formula	symmetry	case	functional	remark	result	lab value
Al2NP	P3m1	-	MACE-MPA-0 (machine-learned potential)	-	C44 53.89 GPa; Poisson's ratio ν_H in the Hill approximation 0.300; empirical Vickers hardness estimate 8.209 GPa; polycrystalline longitudinal sound velocity 8.395 km/s; polycrystalline shear wave velocity 4.485 km/s; elastic Debye temperature θ_D 602.2 K	-
Mg2CdZnO4	P4/mmm	-1.5% biaxial strain in the (100) plane	PW91	without LO-TO splitting	maximum zone-center phonon frequency (no LO-TO splitting) 588 cm⁻¹	-
BaPS3	P21/c	-	revPBE	-	harmonic mean of the directional hole effective masses 1.353 m_0	-
CoBrCl	-	sheet	DFT-PBEsol	-	electron work function 5.81 eV	-
theta-Al2O3	-	-	DFT-PBE	-	volume per atom 9.6 Å3/atom	volume 9.37 Å³/atom (diffraction)
ScPb2NbO6	Pmm2	-	SevenNet-l3i5 (machine-learned potential)	-	volume per atom 14.4 Å3/atom	-
LiAgTaNbO6	C2	-	WC	-	harmonic mean of the directional hole effective masses 2.467 m_0	-
ZnSiN2	P21/c	biaxially strained by -1.5% in the (001) plane	DFT (LDA)	-	calculated electronic band gap 3.59 eV	-
MgZn2O3	P3m1	biaxially strained by +3% in the (0001) plane	vdW-DF-C09	-	harmonic mean of the directional hole effective masses 0.834 m_0	-
TiNb2N3	I4/mmm	-	DFT-PBE	-	frequency of the lowest Γ-point optical mode (negative values denote imaginary frequencies) 118.2 cm⁻¹	-
TaCo	Pm-3m	-	WC	-	net spin moment 0.00 μB/atom	-
3R graphite (C)	-	relaxed from C2/m	GFN1-xTB (tight binding)	-	C44 1.08 GPa; relative energy E_rel vs. the R-3m (form 1) polymorph -1.05 meV/atom; Poisson's ratio ν_H in the Hill approximation 0.246	C (diamond, Fd-3m): Poisson's ratio 0.07 (CVD)